With GGA-PBEsol, we obtain for AgSn2 (Fm-3m) an a-axis length of 6.677 Å, a ρ of 7.704 g/cm³ and a mean nearest-neighbor separation of 2.891 Å.

In the lab, unstrained TiO2 (rutile, P42/mnm) shows a = 4.584, c = 2.953 Å and a density of 4.24 g/cm³. With GGA-PBEsol, we obtain for rutile TiO2 (P4_2/mnm) (biaxial ε_∥ = +0.5%, (001) plane) an a-axis length of 4.617 Å, a lattice constant c of 2.931 Å, a ρ of 4.245 g/cm³, a mean nearest-neighbor separation of 1.943 Å, a d_min(Ti–first shell) of 1.943 Å and a distance from Ti to its farthest first-shell neighbor of 1.989 Å.

When CaAlSi (P-6m2) is measured, a = 4.196, c = 4.414 Å (hexagonal 1H, flat AlSi planes, single crystal, synchrotron x-ray and neutron diffraction). With GGA-PBE, we obtain for 1H-CaAlSi (P-6m2) an a-axis length of 4.205 Å, a lattice constant c of 4.371 Å, a ρ of 2.360 g/cm³, a mean nearest-neighbor separation of 2.708 Å, a d_min(Ca–first shell) of 3.267 Å and a distance from Ca to its farthest first-shell neighbor of 3.267 Å.

Calculations on Ge2SiC (P-6m2) (at 2 GPa) with rVV10 yield an a-axis length of 3.718 Å, a lattice constant c of 6.896 Å, a ρ of 3.727 g/cm³, a mean nearest-neighbor separation of 2.147 Å, a d_min(Si–first shell) of 2.147 Å and a distance from Si to its farthest first-shell neighbor of 2.147 Å.

In the lab, LaRh3B (Pm-3m) shows a = 4.256 Å (diffraction). Calculations on LaRh3B (Pm-3m) with GGA-PBE yield an a-axis length of 4.279 Å, a ρ of 9.713 g/cm³ and a mean nearest-neighbor separation of 2.317 Å.

With GGA-PBEsol, we obtain for W2RhCo5 (Amm2) an a-axis length of 4.095 Å, a lattice parameter b of 5.160 Å, a lattice constant c of 8.830 Å, a ρ of 13.62 g/cm³, a mean nearest-neighbor separation of 2.489 Å and a d_min(W–first shell) of 2.472 Å.

With r²SCAN, we obtain for RuWO5 (Amm2) (biaxial ε_∥ = +1.5%, (010) plane) an a-axis length of 3.796 Å, a lattice parameter b of 3.886 Å, a lattice constant c of 12.55 Å, a ρ of 6.547 g/cm³, a mean nearest-neighbor separation of 1.893 Å and a d_min(Ru–first shell) of 1.898 Å.

Calculations on Cu3CSe (Amm2) (uniaxial [010] strain of +0.8%) with GGA-PBE yield an a-axis length of 3.977 Å, a lattice parameter b of 6.184 Å, a lattice constant c of 5.312 Å, a ρ of 7.159 g/cm³, a mean nearest-neighbor separation of 2.118 Å and a d_min(Cu–first shell) of 2.005 Å.

With GGA-PBEsol, we obtain for HfZrTi2O8 (C222) (+2.4% uniaxial strain along [001]) an a-axis length of 5.430 Å, a lattice parameter b of 10.00 Å, a lattice constant c of 5.627 Å, a ρ of 5.361 g/cm³, a mean nearest-neighbor separation of 1.980 Å and a d_min(Zr–first shell) of 2.033 Å.

Calculations on Co5Pd (P-3m1) with GGA-PBEsol yield an a-axis length of 2.529 Å, a lattice constant c of 24.31 Å, a ρ of 9.895 g/cm³ and a mean nearest-neighbor separation of 2.440 Å.

Calculations on ordered CdSe0.4Te0.6 (I-4m2) with GGA-PBEsol yield an a-axis length of 4.494 Å, a lattice constant c of 31.44 Å, a ρ of 5.768 g/cm³ and a mean nearest-neighbor separation of 2.719 Å.

With GGA-PBEsol, we obtain for Ga5AlAsSb5 (Pmm2) an a-axis length of 4.280 Å, a lattice parameter b of 4.284 Å, a lattice constant c of 18.09 Å, a ρ of 5.304 g/cm³ and a mean nearest-neighbor separation of 2.607 Å.

With GGA-PBE, we obtain for Sc2YAl3O9 (Cmmm) (external pressure of 4 GPa) an a-axis length of 5.168 Å, a lattice parameter b of 15.57 Å, a lattice constant c of 3.654 Å, a ρ of 4.559 g/cm³, a mean nearest-neighbor separation of 1.923 Å and a d_min(Al–first shell) of 1.806 Å.

With rev-vdW-DF2, we obtain for SnGe4STe4 (R3m) an a-axis length of 4.192 Å, a lattice constant c of 53.38 Å, a ρ of 5.837 g/cm³, a mean nearest-neighbor separation of 2.830 Å, a d_min(Te–first shell) of 2.846 Å and a distance from Te to its farthest first-shell neighbor of 3.207 Å.

With GGA-PBE, we obtain for WMo7N8 (P3m1) an a-axis length of 5.752 Å, a lattice constant c of 5.674 Å, a ρ of 9.884 g/cm³ and a mean nearest-neighbor separation of 2.150 Å.

Calculations on ZrMoSe4 (P-6m2) with r2SCAN+rVV10 yield an a-axis length of 3.499 Å, a lattice constant c of 13.01 Å, a ρ of 6.057 g/cm³ and a mean nearest-neighbor separation of 2.617 Å.